Computed values

crystal; space group; system; observed; method; remark; result
TiVNi; I4mm; lattice fixed to that of TiNbNi; -; DFT (PBEsol); -; phonon-limited resistivity at 300 K 76.5 μΩ cm
CaPtGeSi2; I4mm; -; -; RPA@r2SCAN; -; formation energy -0.54 eV per atom
TaNb₂B₆; R3̄m; -; -; HISS+SOC; -; volume 9.0 Å³ per atom
Na₂MgH₄; I4/mmm; -; -; hybrid DFT (HSE06); -; lowest optical phonon at the zone centre (negative if imaginary) 96.60 cm⁻¹
NaNbSe₂; P6₃/mmc; -; -; DFT (PBEsol); without LO-TO splitting; highest zone-center phonon 315 cm⁻¹
Ni₂PtCo; P4/mmm; -; -; optB88-vdW; -; formation energy -0.05 eV per atom
AlGaSbBi; I2₁2₁2₁; -; -; DFT (PBEsol); -; bulk modulus 47 GPa
Mg₂YNi₂; I4/mmm; -; -; DFT (LDA); -; density of states within about 0.2 eV of the Fermi level 0.617 states/eV per atom
LiBeAs; P4/nmm; +3% biaxial strain in the (100) plane; -; HSE06@PBE; -; calculated smallest direct gap 1.728 eV
RuCo2Ni2; C2/m; -; -; DFT (r2SCAN); -; volume 11.4 Å³ per atom
yttrium niobate; C2/m; -; YNbO4 (C2/c): optical gap = 4.4 eV (at an unstated temperature, from Tauc plots of transmittance, on a single crystal); r2SCAN+D3(BJ)-ATM; -; calculated band gap 3.84 eV
Cd₅SSe₄; R3m; -; -; DFT (PBEsol); -; electron effective mass 0.06 electron masses